ZnFeAuSe3 [P2_1] by r2SCAN+rVV10 -> volumetric mass density 6.70 g/cc, formation energy with respect to competing phases 100 meV/atom, atomisation energy per atom 3.43 eV/atom
Co2TaGe [I4/mmm] by DFT (r2SCAN) -> volumetric mass density 11.93 g/cc, formation energy with respect to competing phases 183 meV/atom, atomisation energy per atom 5.50 eV/atom, density of states at the Fermi level 0.47 per eV per atom
Co2Au2Se5 [P2_1/m] by r2SCAN+rVV10 -> volumetric mass density 8.33 g/cc, formation energy with respect to competing phases 56 meV/atom, atomisation energy per atom 3.66 eV/atom
VN2O7 [P2_1/c] by r2SCAN+U+rVV10 -> volumetric mass density 2.45 g/cc, formation energy with respect to competing phases 20 meV/atom
Pt2TiSiS6 [P2/m] by r2SCAN+rVV10 -> E_form -0.82 eV/atom
CoF3 (cobaltic fluoride) [C2/c] by r2SCAN+U -> volumetric mass density 4.01 g/cc; vs measured: CoF3 (hexagonal, R-3c): density 3.88 g/cm³
CsFe3Ti3F22 [P1] by r2SCAN+U -> G 12 GPa, Young's modulus E 31 GPa
Ti3OsIr [I4mm] by DFT-PBEsol -> volume 14.7 Å3/atom
ordered FeGa1.5Al2.5 [Fmm2] by DFT (r2SCAN) -> volume 15.4 Å3/atom
CaSmNiFeO6 [P-1] by r2SCAN+U -> G 79 GPa, Young's modulus E 205 GPa
AgGa4P3Se2 [R3m] by r2SCAN+rVV10 -> magnetic moment 0.00 μB per atom
BaCo2NbN3 [P4/nmm] by DFT (r2SCAN) (remark: the magnetic order is undecided) -> max. atomic moment 1.54 Bohr magnetons, magnetisation μ0M 0.34 T, magnitude of the spin polarization at the Fermi level 55 %, energy by which FM order is favored over the best competing order 3 meV per magnetic atom
Mn5PtAs2 [P4/nmm] by r2SCAN+rVV10 -> E_form -0.46 eV/atom
Ti2AsF [R-3m] by r2SCAN+U -> computed smallest direct gap 1.05 eV
Ba2NiPdO5 [C2/m] by r2SCAN+U -> volume 14.5 Å3/atom
RuIrTeO6 [P2_1] by r2SCAN+rVV10 -> volumetric mass density 8.17 g/cc, formation energy with respect to competing phases 42 meV/atom, density of states at the Fermi level 0.19 per eV per atom
TaMnSi2 [Cmmm] by DFT (r2SCAN) -> magnetic moment 0.00 μB per atom
Fe3CoIr2 [Cmmm] by DFT (r2SCAN) -> bulk modulus 229 GPa
ordered Mg0.5Zn0.5GeAs1.5P0.5 [P1], light: sun, lifetime: 1, gap: HSE06, bands: semilocal by a photovoltaic cell's simulation (drift-diffusion, with HSE06's gap and AMSET on r2SCAN's bands) -> power conversion efficiency (PCE) under sunlight 17.4 %, Voc under sunlight 0.77 V, short-circuit current density Jsc normalized to solar irradiance 286 mA/W, fill factor (FF) under sunlight 79 %
NiGa2O4 (nickel gallium oxide) [Imma] by r2SCAN+U -> E_form -1.95 eV/atom
Sr3N2 (tristrontium dinitride) [R-3c] by hybrid DFT (HSE06) -> computed energy band gap 1.01 eV
Bi2SiS5 [I4/mmm] by r2SCAN+rVV10 -> volume 24.4 Å3/atom
PrH3 [C2/m], (62-1) surface by DFT-PBEsol -> γ_surf 0.87 J/m²
rock-salt hafnium(III) nitride [Fm-3m] by hybrid DFT (HSE06) -> HSE06 bulk modulus 288 GPa, HSE06 shear modulus G 170 GPa, Young's modulus calculated with HSE06 426 GPa; vs measured: bulk modulus 260 GPa, shear modulus 202 GPa (cubic), Young's modulus 420 GPa (ceramic, 298 K, stoichiometric, porosity unknown)
Ti3Cr2Ga3O [P63/mcm], double counting: fixed, bands: pbesol, kelvin: 600 by PBEsol+DMFT at 600 K with a fixed double counting, paramagnetic -> band gap of the paramagnetic state from DMFT 0.0 eV, correlation-induced mass enhancement calculated with DMFT 1.58, electronic specific heat coefficient γ per formula unit from dynamical mean-field theory 31.8 mJ/(mol K²), long-time local moment from DMFT 0.79 Bohr magnetons, instantaneous on-site magnetic moment m_inst (DMFT) 2.28 Bohr magnetons
Zn2BeSe3 [Cmc21] by r2SCAN+rVV10 -> magnetic moment 0.00 μB per atom
Bi2PdHfSe6 [P-3m1] by r2SCAN+rVV10 -> max. atomic moment 0.63 Bohr magnetons, magnetisation μ0M 0.00 T, energy by which FM order is favored over the best competing order -22 meV per magnetic atom
Ba2La2NiAs4 [P2_1/c] by DFT (r2SCAN) -> volumetric mass density 5.67 g/cc, formation energy with respect to competing phases 86 meV/atom, atomisation energy per atom 4.44 eV/atom, density of states at the Fermi level 0.19 per eV per atom
C13Sb2H2Br6 [P-1] by hybrid DFT (HSE06) -> computed energy band gap 0.73 eV
monoclinic zinc diarsenide, spin polarization neglected by r2SCAN+rVV10 -> volume 22.9 Å3/atom; vs measured: ZnAs2 (P21/c): volume 23.29 Å³/atom (diffraction)
ScNi4Si3 [P4/mmm] by DFT (r2SCAN) -> volume 13.1 Å3/atom
YCuGa4 [Cmcm] by DFT (r2SCAN) -> bulk modulus 86 GPa